Compound	Symmetry	System	observed	Method	Result
Al4As3P	P-43m	Sn substituting for As, 8.33% Sn	-	DFT (PBEsol)	unit-cell parameter a 5.654 Å; average of the 4 shortest interatomic distances from the doping site 2.596 Å; volume change per atom 1.732 %
TiTaRe₂	#225	niobium incorporated on the titanium sublattice, 1 in 8	-	DFT (PBE)	unit-cell parameter a 6.335 Å; average of the 8 shortest interatomic distances from the doping site 2.749 Å; volume change per atom 0.448 %
TaNbP₂	#187	hafnium incorporated on the tantalum sublattice, 1 in 9	-	DFT (PBE)	unit-cell parameter a 3.332 Å; cell parameter along the c axis 6.691 Å; average of the 6 shortest interatomic distances from the doping site 2.588 Å; volume change per atom 0.773 %
BiGaO₃	#161	-	-	DFT (PBEsol)	unit-cell parameter a 5.519 Å; cell parameter along the c axis 13.65 Å; mass per unit volume 9.036 g/cm³; average nearest-neighbour interatomic distance 2.016 Å; shortest nearest-neighbor distance 1.939 Å
FeCoB	#46	-	-	DFT (PBEsol)	unit-cell parameter a 4.149 Å; cell parameter along the b axis 4.975 Å; cell parameter along the c axis 4.968 Å
FeCoO₄	-	copper incorporated on the iron sublattice in a sheet, 1 in 6	-	DFT-LDA	unit-cell parameter a 2.766 Å; cell parameter along the b axis 4.783 Å; geometric thickness (center to center of the outermost atoms) 1.894 Å; average of the 6 shortest interatomic distances from the doping site 1.888 Å; per-atom area change ΔA/A_0 0.825 %
ScGa3Al2N6	P3m1	In substituting for Ga (site 1 of 3), 1 in 9	-	DFT-LDA	unit-cell parameter a 3.200 Å; cell parameter along the c axis 15.52 Å; average of the 4 shortest interatomic distances from the doping site 2.114 Å; volume change per atom 1.806 %
Si₂GeSn	#156	antimony incorporated on the tin sublattice, 1 in 9	-	DFT (PBEsol)	unit-cell parameter a 4.071 Å; cell parameter along the c axis 6.720 Å; average of the 4 shortest interatomic distances from the doping site 2.603 Å; volume change per atom 0.209 %
VZrTiN₃	#156	-	-	DFT (PBEsol)	unit-cell parameter a 3.040 Å; cell parameter along the c axis 7.378 Å
beta-Ag₂Se	-	-	a = 4.336, b = 7.072, c = 7.779 Å (powder, 300 K, synchrotron XRD, on the paper's own axes)	DFT (PBE)	unit-cell parameter a 4.519 Å; cell parameter along the b axis 7.088 Å; cell parameter along the c axis 7.697 Å
NaTlGeF₆	#216	-	-	DFT (PBEsol)	unit-cell parameter a 8.289 Å; mass per unit volume 4.829 g/cm³; average nearest-neighbour interatomic distance 2.004 Å; shortest nearest-neighbor distance 1.825 Å
AgInSeTe	I212121	-	-	DFT (PBE)	unit-cell parameter a 6.350 Å; cell parameter along the b axis 6.429 Å; cell parameter along the c axis 12.51 Å
NiO	#166	-	a = 4.18 Å (NaCl type, rhombohedrally distorted)	DFT (PBE)	unit-cell parameter a 2.971 Å; cell parameter along the c axis 7.216 Å
Zn6S2Se3Te	Pm	-	-	r2SCAN meta-GGA	unit-cell parameter a 6.915 Å; cell parameter along the b axis 4.001 Å; cell parameter along the c axis 9.777 Å
WMoSSe3	P3m1	Sb substituting for Se (site 2 of 3), 1 in 12	-	PBE+D3(BJ)	unit-cell parameter a 3.264 Å; cell parameter along the c axis 12.54 Å; average of the 3 shortest interatomic distances from the doping site 2.752 Å; volume change per atom 0.676 %
chalcostibite CuSbS₂	-	-	a = 6.016, b = 3.797, c = 14.499 Å (powder XRD, on the paper's own axes)	DFT (PBE)	unit-cell parameter a 6.134 Å; cell parameter along the b axis 3.833 Å; cell parameter along the c axis 14.49 Å